r²SCAN predicts that CuPt₂NiAl₄ [No. 65] has a volume of 13 Å3/atom.
r²SCAN gives a sheet of Sn2SeTe (-2.4% biaxial strain in its plane) a ΔE vs. the undeformed cell of 10.32 meV atom⁻¹ and a mean in-plane 2D stress (positive = tensile) of -2.908 N/m.
r²SCAN gives Sr₂MgSe₃ [No. 164] a formation energy of -2.0 eV/atom.
GGA-PBEsol gives Ru₃NiAl₆ [No. 38] a volume of 13 Å3/atom.
MACE-MPA-0 (machine-learned potential) gives TiCr₂B₄ [No. 71] a G_H of 213.3 GPa, a Young's modulus (Voigt–Reuss–Hill average) of 514.0 GPa, a Voigt-Reuss-Hill Poisson ratio ν_VRH of 0.205, a longitudinal wave velocity of the polycrystalline aggregate of 10.23 km s⁻¹, a polycrystalline transverse sound velocity of 6.235 km s⁻¹ and a Debye temperature (elastic) of 1007 K.
r²SCAN-L gives HfZrSi2C4 [P3m1] a formation energy of -0.2 eV/atom.
r²SCAN predicts that stannite Cu₂ZnGeSe₄ [No. 121] (+0.75% biaxial strain in the (110) plane) has a volume of 22 Å3/atom. Measurements on unstrained Cu2ZnGeSe4 (I-42m) find a volume of 21.73 Å³/atom (diffraction).
MACE-MPA-0 (machine-learned potential) predicts that HgInAs [C2/m] (-1.2% uniaxial strain along [001]) has a volume of 26 Å3/atom.
GGA-PBEsol predicts that Sr5Bi2OTe [P4/mmm] has an effective mass of electrons of 0.19 m₀.
r²SCAN+D3(BJ) predicts that ordered Ga₀.₈₇₅Al₀.₁₂₅S [No. 156] (+2% biaxial strain in the (0001) plane) has a hole effective mass m_h* harmonically averaged over directions of 0.593 m₀, a ΔE vs. the undeformed cell of 7.751 meV atom⁻¹ and a mean in-plane normal stress in the tension-positive convention of 2.789 GPa.
r²SCAN predicts that AgC2N3 [Cmcm] (remark: doubtful) has an a of 3.531 Å.
v2-sregTM gives NbFeAs [No. 189] (remark: not the ground state) a density of states within about 0.2 eV of the Fermi energy of 0.767 states/eV per atom, a near-E_F spin polarization of -2.59 % and a maximum local spin moment of 1.424 μ_B.
r²SCAN predicts that BaSr₃Pt₄Te₄ [No. 12] (+1% uniaxial strain along [010]) has a volume of 27 Å3/atom.
GGA-PBEsol gives MgGa₂S₄ [No. 160] (remark: doubtful) a hole effective mass m_h* harmonically averaged over directions of 0.821 m₀.
HSE06+D3(BJ) predicts that Hf₂Ti₂SnS₁₀ [No. 12] (at 2 GPa) has a calculated lowest direct bandgap of 1.268 eV.
r²SCAN predicts that Y₂Ni₄InSi₃ [No. 115] has a density of states within about 0.2 eV of the Fermi energy of 0.546 states/eV per atom.